{"compound": "CsNiCl3", "space_group": "P63/mmc", "system": "+2.4% uniaxial strain along [0001]", "method": "vdW-DF-cx", "mean atomic volume [Å3/atom]": 26.0, "measured": "unstrained CsNiCl3 (P63/mmc): volume = 25.93 Å³/atom (100 K, diffraction)"}
{"compound": "TaMoSe2Te2", "space_group": "P-6m2, hexagonal", "method": "rev-vdW-DF2", "formation enthalpy [eV per atom]": -0.53}
{"compound": "GeSiO4", "space_group": "Pc", "system": "+1% uniaxial strain along [010]", "method": "DFT (PBE)", "reciprocal of the direction-averaged inverse hole effective mass [m0]": 2.526}
{"compound": "TiHfSi", "space_group": "P63/mmc, hexagonal", "method": "WC", "calculated energy band gap [eV]": 0.00}
{"compound": "MgZnSe2", "space_group": "P3m1", "method": "HSE06@PBE", "calculated smallest direct gap [eV]": 2.553}
{"compound": "CdZn2S3", "space_group": "P3m1, trigonal", "system": "biaxial ε_∥ = -2.4%, (0001) plane", "method": "r2SCAN meta-GGA", "calculated smallest direct gap [eV]": 1.751}
{"compound": "Ga5AlAs6", "space_group": "Cm, monoclinic", "method": "DFT (PBE)", "formation enthalpy [eV per atom]": -0.36}
{"compound": "zircon-type BTaO4", "method": "r2SCAN meta-GGA", "calculated smallest direct gap [eV]": 4.079}
{"compound": "WSSe", "system": "ultrathin sheet, uniaxial strain of +1.5% parallel to the shortest primitive vector", "method": "HSE06 hybrid DFT", "calculated energy band gap [eV]": 2.24}
{"compound": "rutile GeO2", "space_group": "P42/mnm", "method": "HSE06@PBE", "calculated smallest direct gap [eV]": 3.456, "measured": "band gap = 4.68 eV (rutile)"}
{"compound": "Bi2GaInS6", "space_group": "P-6m2, hexagonal", "method": "MACE-MPA-0 (machine-learned potential)", "C44 [GPa]": 26.21}
{"compound": "HfSnZr2O6S2", "space_group": "Fmm2, orthorhombic", "method": "DFT (PBE)", "calculated smallest direct gap [eV]": 2.044}